Simulation summary

| compound | symmetry | case | theory | remark | result | experimental value |
|---|---|---|---|---|---|---|
| ordered Cd₀.₇₅Mg₀.₂₅S₀.₅Se₀.₅ | R3̄m | - | MACE-MPA-0 (machine-learned potential) | without LO-TO splitting | highest optical phonon frequency at Γ 271 1/cm | - |
| ScIrCoGe | F4̄3m | - | PET-OMat-S (machine-learned potential) | - | GH 48.12 GPa; Hill-averaged Young's modulus 131.6 GPa; second-order elastic constant C11 205.4 GPa; second-order elastic constant C12 145.8 GPa; second-order elastic constant C44 66.33 GPa; VRH Poisson's ratio 0.368 | - |
| SrFeCr₂O₈ | P3̄m1 | +1% uniaxial strain along [11-20] | DFT-LDA | - | near-Fermi-level density of states (DOS, window half-width ≈ 0.4 eV) 0.266 states/eV per atom; spin polarisation of the electronic states near the Fermi level -98.41 %; max. atomic spin moment ms 3.494 μ_B | - |
| Sc₃N | R3̄c | -1.5% biaxial strain in the (10-10) plane | vdW-DF3-opt2 | - | near-Fermi-level density of states (DOS, window half-width ≈ 0.2 eV) 1.292 states/eV per atom | - |
| Ba₂Pd₆SiAs | R3̄m | - | PET-OMat-S (machine-learned potential) | - | frequency of the lowest Γ-point optical mode (negative values denote imaginary frequencies) 49.41 1/cm | - |
| HfV₂N | Cmmm | - | r2SCAN meta-GGA | - | ρ 9.328 g cm⁻³; average nearest-neighbor distance ⟨dNN⟩ 2.065 Å; cell parameter a 4.497 Å; lattice constant b 7.975 Å; lattice constant c 2.922 Å; mean bond length between the V site and its 2 nearest neighbours 2.003 Å | - |
| ordered Cu₂Zn₀.₅Hg₀.₅GeSSe₃ | Cm | +3% biaxial strain in the (001) plane | r2SCAN meta-GGA | - | cell parameter a 11.34 Å; lattice constant b 8.182 Å; lattice constant c 7.736 Å; ρ 5.566 g cm⁻³; average nearest-neighbor distance ⟨dNN⟩ 2.372 Å; shortest center-to-vertex distance in the Zn coordination polyhedron 2.404 Å | - |
| RaBi₂O₆ | P3̄1m | - | HSE06 hybrid DFT | - | calculated VBM–CBM gap 2.73 eV | - |
| K₄Na₂SbBi | P6̄m2 | - | sX-LDA | - | calculated VBM–CBM gap 0.34 eV | - |
| C₁₀H₂CuF₁₂O₄ | P1̄ | at 4 GPa | optPBE-vdW | - | net magnetic moment μ 0.03 μB/atom | - |
| Cs₂Sc₂Bi₂S | I4/mmm | - | DFT (PBEsol) | - | ΔHf -1.01 eV per atom | - |
| TiMn₂Fe₅ | I4/mmm | - | DFT (PBEsol) | doubtful: it relaxed to a cell whose proportions differ from the given one's by over 8% | ΔHf -0.08 eV per atom | - |
| Pb₂SnSTe₂ | I4/mmm | - | SevenNet-0 (machine-learned potential) | - | ΔHf -0.38 eV per atom | - |
| Ba2DyBiO6 | Fm-3m | at 6 GPa | DFT (PBEsol) | - | cell parameter a 8.464 Å; ρ 8.129 g cm⁻³; average nearest-neighbor distance ⟨dNN⟩ 2.278 Å; shortest center-to-vertex distance in the Ba coordination polyhedron 2.993 Å; distance from barium to the furthest atom in its first coordination sphere 2.993 Å; ΔV/V0 -4.242 % | Ba2DyBiO6 (Fm-3m) at ambient pressure: a = 8.583 Å (diffraction) |
| CaAg2Si2 | I4/mmm | - | r2SCAN meta-GGA | - | calculated VBM–CBM gap 0.00 eV | - |
| CsNa2PO4 | I-42m | - | HSE06 hybrid DFT | - | ΔHf -2.27 eV per atom | - |